crystal; space group; system; theory; remark; result; experiment
HgAl2Te4; I-4, no. 82; at a pressure of 4 GPa; DFT (PBEsol); -; me* 0.24 m₀; -
AgZnSi; P-6m2, no. 187; -; DFT (PBE); -; V/N 17.1 Å^3/atom; -
CrMoCN; P3m1; -2% biaxial strain in the (0001) plane; HSE06 hybrid DFT; -; net spin moment 0.28 μB/atom; -
YSi2TaO8; I-4m2, no. 119; +2% strain applied along the [100] axis; HSE06@PBE; -; calculated E_gap 5.27 eV; -
lanarkite-type dilead molybdate; -; -; SevenNet-l3i5 (machine-learned potential); -; V/N 18.7 Å^3/atom; volume 17.19 Å³/atom (293 K, diffraction)
ScBi2BO6; R3, no. 146; -; LAK; -; me* 1.02 m₀; -
Ru7Pt; Im-3m, no. 229; -; DFT-LDA; -; highest spin moment of any atom 0.000 Bohr magnetons; -
SnSi4CGe4; R3m, no. 160; at a pressure of 3 GPa; DFT-LDA; -; ΔV/V -3.336 %; -
cadmium stannate; Pbam, no. 55; -; r²SCAN+rVV10; doubtful: it includes the strain energy of another functional's geometry; formation energy from the elements -1.65 eV per atom; -
ordered Ge0.75Si0.25; P-6m2, no. 187; -; DFT (PBE); -; V/N 22.9 Å^3/atom; -
ScBi2GaO6; R3, no. 146; in the ScBi2AlO6 lattice; DFT (PBE); -; "average nearest-neighbor distance 2.064 Å; mean Ga-site bond distance (CN = 6) 2.013 Å"; -
PbWO4; I41/amd; -; PET-MAD-S 1.6 (machine-learned potential); without LO-TO splitting; highest phonon wavenumber at q = 0 (without LO–TO splitting) 929 cm^-1; PbWO4 (scheelite, I41/a): highest zone-centre phonon 906 cm⁻¹ (300 K, Raman scattering)
ordered Hf0.75Zr0.25Se2; Pmm2, no. 25; -; DFT (PBEsol); -; "mass per unit volume 7.575 g/cm3; average nearest-neighbor distance 2.650 Å; a-axis length 4.564 Å; unit-cell parameter b 9.119 Å; unit-cell parameter c 6.628 Å; mean Se-site bond distance (CN = 2) 2.653 Å"; -
C; Fd-3m; -2% uniaxial strain along [001]; GW (G0W0@PBEsol); -; calculated Eg (direct) 6.941 eV; unstrained C (Fd-3m): smallest direct gap 7.3 eV (ultraviolet reflectance with Kramers-Kronig analysis)
LiBSe2; R3m, no. 160; -; r2SCAN meta-GGA; -; V/N 18.2 Å^3/atom; -
cadmium silicon arsenide; Aem2, no. 39; -; PET-OMAD-S (machine-learned potential); -; V/N 24.0 Å^3/atom; -
ordered Ge0.8Si0.2; Imma, no. 74; -1.5% (001) biaxial strain; DFT (PBEsol); doubtful: the gap is so narrow that the bands may be inverted; me* 0.11 m₀; -
MgZnSn4O10; Amm2; -; DFT (PBE); -; Debye temperature from elastic constants 438.5 K; -
Cd2SbBr; R-3m, no. 166; -; PET-OMat-S (machine-learned potential); -; formation energy from the elements -0.28 eV per atom; -
ordered Ga0.5Al0.5As0.25Sb0.75; R3m, no. 160; -2.25% strain applied along the [0001] axis; PET-OMat-S (machine-learned potential); -; lowest Γ-point phonon frequency excluding acoustic modes (imaginary reported as negative) 35.95 cm^-1; -
Hf2TiSnS8; -; sheet, uniaxial strain of +1% in the sheet plane, transverse to the shortest primitive vector; HSEsol; -; calculated Eg (direct) 1.741 eV; -
ScB3N4; Imm2, no. 44; -; PBE+D3(BJ); -; calculated E_gap 0.00 eV; -
rock-salt germanium selenide; -; -; r2SCAN meta-GGA; -; V/N 22.0 Å^3/atom; GeSe (Pnma): volume 22.57 Å³/atom (diffraction)
Ca2ZrSnO6; Pmm2; -; DFT (PBEsol); -; me* 0.41 m₀; -